compound; symmetry; case; lab value; functional; remark; result
rock-salt TiN; -; -; shear modulus = 173 GPa (Brillouin scattering), Young's modulus = 450 GPa (298 K), C11 = 625 GPa (cubic), C12 = 165 GPa (cubic); GGA-PBE; -; "density of states within about 0.2 eV of the Fermi level 0.424 states/eV per atom; mean Fermi velocity 7.038 10⁵ m/s; shear modulus (Hill average) 186.8 GPa; Young's modulus (Hill average) 458.0 GPa; elastic constant C11 579.7 GPa; elastic constant C12 128.3 GPa"
ZnSO₄; F-43m; under an applied pressure of 4.5 GPa; -; HSE06@PBE; -; calculated band gap 6.89 eV
MoFePtNi; P4mm; -; -; PET-OMat-S (machine-learned potential); -; volume 13.5 Å³ per atom
ZnTe; F-43m; -1% biaxial strain in the (111) plane; unstrained ZnTe (cubic, F-43m): band gap = 2.25 eV (300 K); GW (G0W0@PBE); -; calculated smallest direct gap 1.995 eV
FeCo₇; P4/mmm; ε_[100] = -0.5%, uniaxial; -; GGA-PBEsol; -; net moment 1.73 μB per atom
Co; Fm-3m; -; volume = 11.13 Å³/atom (diffraction); GGA-PBE; doubtful; volume 10.3 Å³ per atom
ZrSe₂; -; 2D form; -; GGA-PBEsol; -; electron affinity 5.21 eV
Ta2O5; Pmmn; +0.5% biaxial strain in the (100) plane; unstrained Ta2O5 (Pmmm): volume = 12.73 Å³/atom (diffraction); PET-OMat-S (machine-learned potential); -; volume 14.2 Å³ per atom
Hf₂CSe₂; I4/mmm; using the Hf₂CS₂ cell parameters; -; PBE+D3(BJ); -; calculated band gap 0.00 eV
CuAlHfTiO6; R3; -; -; SevenNet-l3i5 (machine-learned potential); -; volume 10.5 Å³ per atom
W₃MoC₄; Imm2; ε_[100] = +0.75%, uniaxial; -; GGA-PBEsol; -; calculated band gap 0.00 eV
TiV2NbO8; Immm; -; -; optB88-vdW; -; net moment 0.25 μB per atom
BiSbS₃; -; 2D form; -; GGA-PBEsol; -; ionization potential 5.86 eV
Pt₃PdFe₃; R3; using the Co₃PdFe₃ cell parameters; -; GGA-PBE; -; "density of states within about 0.2 eV of the Fermi level 1.175 states/eV per atom; spin polarisation near the Fermi level -5.08 %; largest spin moment on one atom 2.397 μB"
Fe3CoTe4; P-4m2; +3% biaxial strain in the (001) plane, other dimensions held; -; DFT-LDA; doubtful; "density of states within about 0.2 eV of the Fermi level 0.640 states/eV per atom; spin polarisation near the Fermi level 6.18 %; largest spin moment on one atom 2.595 μB"
RuNiAl₂; P4/mmm; ε_[001] = -0.8%, uniaxial; -; RPBE; -; "density of states within about 0.2 eV of the Fermi level 0.356 states/eV per atom; mean Fermi velocity 5.230 10⁵ m/s; energy relative to the unstrained cell 0.633 meV/atom; uniaxial stress, positive in tension -2.000 GPa"